DFT results

At the PET-OMAD-S (machine-learned potential) level, rhombohedral Ti4C3 in R-3m (under biaxial strain of +3% in the (10-10) plane) shows an atomic volume of 13 A^3/atom.
According to PBE+D3(BJ), 1T-SnSe2 in P-3m1 (-3% uniaxial strain along [1-100]) has an atomic volume of 25 A^3/atom. In experiments on unstrained SnSe2 (P-3m1), the volume is 25.73 Å³/atom (diffraction).
At the r2SCAN+D4 level, wurtzite aluminium nitride in P63mc (under biaxial strain of +3% in the (0001) plane) shows an atomic volume of 11 A^3/atom. Experimentally, unstrained AlN (P63mc) has a volume of 10.43 Å³/atom (diffraction).
At the r²SCAN level, tetragonal BaSrHfTiO6 in P4/nmm (under biaxial strain of -0.75% in the (001) plane) shows an atomic volume of 13 A^3/atom.